Simulation summary

Compound & Symmetry & System & expt. & Method & Remark & Result \\
\hline
monoclinic C₆H₁₄S₅ & C2 & external pressure of 3 GPa & - & HSE06+BSE & - & electron–hole binding energy of the lowest direct excitonic state 1.452 eV; energy of the lowest optically active exciton 4.324 eV; refractive index n at 589 nm with electron-hole interaction 1.982 \\
orthorhombic SrO₂ & Pnma & +1.5% biaxial (010) strain at constant perpendicular cell length & - & HLE17 & - & computed energy band gap 3.77 eV \\
monoclinic Tl₂PbBr₄ & C2/m & -3.6% axial strain in the [100] direction & - & DFT (PBEsol) & - & reciprocal of the direction-averaged inverse hole effective mass 0.357 mₑ; strain energy 0.891 meV/atom; uniaxial stress (+ tensile, − compressive) -0.180 GPa \\
Ag2P2O7 & C2/m & - & - & MACE-MPA-0 (machine-learned potential) & - & V/N 13.8 A^3/atom \\
tetragonal Y₃PdCd₂ & P4/mmm & - & - & DFT (PBEsol) & - & computed energy band gap 0.00 eV \\
thortveitite-type Mg2As2O7 & C2/m & - & volume 11.77 Å³/atom (diffraction) & DFT (r2SCAN) & - & V/N 11.8 A^3/atom \\
tetragonal Ni₄Cu₃ & I4/mmm & - & - & MS-B86bl & - & density of states within about 0.2 eV of the Fermi energy 0.786 states/eV per atom; spin polarisation of the electronic states near the Fermi level -54.61 %; maximum local spin moment 0.536 Bohr magnetons \\
rhombohedral C₄F₆ & R3̄m & - & - & r²SCAN+D3(BJ) & - & heat of formation -1.18 eV/atom \\
GaAl4P5 & I-4m2 & on the lattice of GaAl4As5 & - & SCAN & - & reciprocal of the direction-averaged inverse hole effective mass 0.305 mₑ \\
rhombohedral In₄AlN₄Sb & R3m & +2% biaxial (0001) strain at constant perpendicular cell length & - & PET-MAD-S 1.6 (machine-learned potential) & - & strain energy 9.778 meV/atom; mean in-plane stress (negative in compression) 4.287 GPa \\
monoclinic Mn₃Fe₉NiPt₂ & Cm & - & - & DFT (r2SCAN) & - & total magnetic moment per atom 2.53 μB/atom \\
trigonal WTi₂S₂Se₄ & P3m1 & - & - & MS1 & doubtful: it includes the strain energy of another functional's geometry & heat of formation -0.89 eV/atom \\